DFT results

Ga1 Ta1 (P4/mmm, #123) was studied in DFT (PBE), where its D(E) averaged from about 0.2 eV below to about 0.2 eV above E_F equals 0.429 states/eV per atom and its mean magnitude of the group velocity on the Fermi surface equals 6.153 10⁵ m/s.
Within WC, a two-dimensional crystal of As₂Se₃ (arsenic(III) selenide) (ε = +2.4% along the shortest lattice translation, zero transverse strain) is found to have a computed energy band gap of 0.6 eV.
Within r2SCAN meta-GGA, C2 N4 Nb3 W3 (Cm, #8) ((001) plane strained biaxially by +1.5%) is found to have a longest N bond length in the first coordination shell of 2.280 Å and a perpendicular strain ε_⊥ along the (001) normal of -0.921 %.
Within r2SCAN meta-GGA, Hf2CN (R-3m) (+3% biaxial strain in the (11-20) plane) is found to have a computed energy band gap of 0.0 eV.
CrB-type VB (Cmcm) was studied in DFT (PBE), where its length of lattice vector a equals 3.046 Å, its unit-cell edge length b equals 8.036 Å, its c equals 2.966 Å, its calculated density equals 5.649 g/cc, its average nearest-neighbour interatomic distance equals 2.011 Å and its distance from vanadium to the closest atom in its first coordination shell equals 2.233 Å. Experiment gives it a = 3.062, b = 8.05, c = 2.973 Å (295 K, diffraction, on the paper's own axes) and a density of 5.6 g/cm³.
Bi2 La1 Li1 (P4/nmm, #129) (ε_[110] = -1.5%, uniaxial) was studied in r2SCAN meta-GGA, where its length of lattice vector a equals 4.472 Å, its c equals 11.43 Å, its calculated density equals 8.198 g/cc, its average nearest-neighbour interatomic distance equals 3.063 Å, its distance from lithium to the closest atom in its first coordination shell equals 2.881 Å and its longest Li bond length in the first coordination shell equals 3.729 Å.
Sc2GeSiO7 (Cm) was studied in DFT (PBE) (remark: doubtful: it includes the strain energy of another functional's geometry), where its formation energy from the elements equals -2.8 eV per atom.
cubic barium titanium oxide (Pm-3m, #221) (under 2 GPa pressure) was studied in GW (G₀W₀@PBE), where its computed minimum direct energy gap equals 3.112 eV. Measurements on BaTiO3 (Pm-3m) at ambient pressure find a band gap of 3.41 eV (thermal gap from high-temperature equilibrium conductivity (above 600 C), conductivity minimum vs PO2).